Formula; Symmetry; expt.; Theory; Computed band gap [eV]
ScVO4; P2/c, no. 13; ScVO4 (I41/amd): optical gap = 3.49 eV (77 K, lowest band of the luminescence excitation spectrum); TPSS; 1.92